According to r2SCAN meta-GGA, orthorhombic Sr-La-Pd-In compound SrLaPd2In4 in Amm2, orthorhombic has an EFG Vzz (Sr) of 4.65 ×10²¹ V/m², a ηQ(Sr) of 0.59, a magnitude of the Sr quadrupole coupling constant of 34.3 MHz, a Sr NQR frequency ν_NQR (highest line) of 5.55 MHz, an EFG Vzz (La) of 9.97 ×10²¹ V/m² and a ηQ(La) of 0.11.
At the r2SCAN meta-GGA level, tetragonal Ti3PtO (titanium platinum oxide) in I4/mcm, tetragonal shows a L* (CIELAB colour) of 76, a CIELAB a* of 4, a CIELAB b* of 2 and a C* of 4.
According to r2SCAN meta-GGA, orthorhombic TiTa2NbB4 (titanium tantalum niobium boride) in Pmm2, orthorhombic has a modulus of rigidity of 218 GPa, a tensile modulus of 516 GPa, a lateral contraction ratio ν of 0.19, a crystal density of 10.2 g/cm3, a hydrostatic bulk modulus of 273 GPa and a universal anisotropy index A^U of 0.09.
At the r2SCAN+U level, trigonal PbUNbO6 (lead uranium niobium oxide) in P-31c, trigonal shows a formation energy from the elements of -2.82 eV/atom.
According to r2SCAN meta-GGA, hexagonal V6Sn2C (vanadium tin carbide) in P-62m, hexagonal has a V 3d projected DOS at the Fermi level (states/eV per V atom) of 0.56, a Sn 5s projected DOS at the Fermi level (states/eV per Sn atom) of 0.016, a Sn 5p projected DOS at the Fermi level (states/eV per Sn atom) of 0.14 and a C 2p projected DOS at the Fermi level (states/eV per C atom) of 0.076.
According to r2SCAN meta-GGA, orthorhombic Mg5Rh6Te (magnesium rhodium telluride) in Cmmm, orthorhombic has a (ρλ)_max (worst transport axis) of 22.0 ×10⁻¹⁶ Ω m².
At the r2SCAN meta-GGA level, trigonal Cs2TiTa6O18 (cesium titanium tantalum oxide) in P-3m1, trigonal shows an EFG Vzz (Cs) of 0.21 ×10²¹ V/m², a ηQ(Cs) of 0.00, a magnitude of the Cs quadrupole coupling constant of 0.018 MHz, a Cs NQR frequency ν_NQR (highest line) of 0.004 MHz, an EFG Vzz (Ti) of -0.037 ×10²¹ V/m² and a ηQ(Ti) of 0.00.
At the r2SCAN meta-GGA level, orthorhombic Ag2GeO3 in Cmc21, orthorhombic shows a bulk modulus B0 of 78 GPa.
According to r2SCAN meta-GGA, tetragonal Ca-Pd-Ag compound CaPd4Ag2 in I4/mmm, tetragonal has a (ρλ)_max (worst transport axis) of 21.8 ×10⁻¹⁶ Ω m².
At the r2SCAN shifted to the HSE06 gap level, tetragonal CaLaH5 (calcium lanthanum hydride) in I41md, tetragonal shows a refractive index n (λ → ∞) of 2.28, an optical dielectric constant of 5.21, an optical constant n at 589 nm of 2.45, a zero-frequency electronic birefringence Δn(0) of 0.015, a birefringence (λ = 589 nm) of 0.002 and a direct absorption onset at α = 1 μm⁻¹ of 3.04 eV.
At the r2SCAN meta-GGA level, cubic Pd-Cu-Ga compound Pd2CuGa in Fm-3m, cubic shows a Pd 4d orbital occupancy per atom of 9.4, an occupied Pd 4d band centre relative to EF of -3.51 eV, a Cu 3d orbital occupancy per atom of 9.8, an occupied Cu 3d band centre relative to EF of -2.60 eV, a Ga 4s orbital occupancy per atom of 1.2 and an occupied Ga 4s band centre relative to EF of -7.38 eV.
At the r2SCAN+rVV10 level, C16H14IN3O2 in P1 shows an effective mass of electrons at an angle of 10° to [101] of 10 mₑ, an effective electron mass at 18° to the a* axis of 32 mₑ and an effective electron mass along a direction 6° from [010] of 36 mₑ.
According to r2SCAN meta-GGA, hexagonal Y3CuAl3Si2 (yttrium copper aluminum silicide) in P-62m, hexagonal has a shortest Cu–Al distance of 2.64 Å, a shortest Al–Si distance of 2.71 Å and a shortest Y–Cu distance of 2.80 Å.
At the r2SCAN meta-GGA level, Dy3InC in Pm-3m shows a reflectance at 450 nm of 48 %, a reflectance at 550 nm of 45 %, a reflectance at 633 nm of 45 % and a reflectance at 650 nm of 45 %.
According to r2SCAN+rVV10, monoclinic AuBr2CsI2 in P21/c, monoclinic has a Br 4p orbital occupancy per atom of 5.4 and a barycentre of the filled part of the Br 4p band referenced to the valence band edge Ev of -1.93 eV.
According to r2SCAN meta-GGA, monoclinic La3Cd2As6 (lanthanum cadmium arsenide) in C2/m, monoclinic has a Drude plasma energy ħΩ_p of 4.08 eV, a root mean square (RMS) electron velocity on the Fermi surface of 12.1 ×10⁵ m/s, an interconnect figure of merit ρλ of 36.9 ×10⁻¹⁶ Ω m², a minimum plasma frequency of 0.48 eV, a highest plasma frequency ωp in any direction of 4.99 eV and a figure of merit ρλ along the optimal transport axis of 24.7 ×10⁻¹⁶ Ω m².
According to r2SCAN shifted to the HSE06 gap, Y4Ti3GeO14 in R-3m has a refractive index n (λ → ∞) of 2.11, an optical dielectric constant of 4.47, an optical constant n at 589 nm of 2.17, a zero-frequency electronic birefringence Δn(0) of 0.013, a birefringence (λ = 589 nm) of 0.012 and an Abbe's number of 29.
At the r2SCAN meta-GGA level, parascandolaite (F3KMg) shows a bulk modulus B0 of 78 GPa. Measurements on it find a bulk modulus of 75.6 GPa (298 K, ultrasonic pulse superposition).
According to r2SCAN meta-GGA, hexagonal Mg-Ag-Al compound MgAg6Al in P-6m2, hexagonal has an interband ε2 at 0.5 eV of 91, an interband ε2 at 0.75 eV of 39, an interband ε2 at 1 eV of 42, an interband ε2 at 1.25 eV of 26, an interband ε2 at 1.5 eV of 13 and an interband ε2 at 2 eV of 6.1.
At the r2SCAN meta-GGA level, monoclinic RhZn2Ge2 (rhodium zinc germanide) in C2/m, monoclinic shows a Rh 4d projected DOS at the Fermi level (states/eV per Rh atom) of 0.33, a Zn 3d projected DOS at the Fermi level (states/eV per Zn atom) of 0.010, a Ge 4s projected DOS at the Fermi level (states/eV per Ge atom) of 0.035 and a Ge 4p projected DOS at the Fermi level (states/eV per Ge atom) of 0.30.
At the r2SCAN meta-GGA level, tetragonal FPRuSr in P4/nmm, tetragonal shows a Drude plasma energy ħΩ_p of 2.58 eV, a root mean square (RMS) electron velocity on the Fermi surface of 4.47 ×10⁵ m/s, an interconnect figure of merit ρλ of 38.6 ×10⁻¹⁶ Ω m², a minimum plasma frequency of 0.13 eV, a highest plasma frequency ωp in any direction of 3.16 eV and a figure of merit ρλ along the optimal transport axis of 25.8 ×10⁻¹⁶ Ω m².
According to r2SCAN meta-GGA, tetragonal ordered Zr2.5Ti0.5In2 in P4/mmm, tetragonal has a shortest Zr–Ti distance of 3.04 Å, a closest In–In contact distance of 3.13 Å and a closest Zr–Zr contact distance of 3.13 Å.
At the r2SCAN meta-GGA level, tetragonal Sc5Ni2Sb (scandium nickel antimonide) in I4/mcm, tetragonal shows a (ρλ)_max (worst transport axis) of 34.6 ×10⁻¹⁶ Ω m² and a degree of transport spin polarisation of 0.0 %.
According to HSE06 hybrid DFT, MgScTiS4 in Imma has a calculated direct band gap of 1.53 eV.